Computed values

crystal; space group; functional; volume per atom [Å3/atom]; experiment
LiPd2Sn; Fm-3m; PBE; 16.0; volume 15.36 Å³/atom (diffraction)
Cu2CdHfO4; P-3m1; r2SCAN; 14.0; -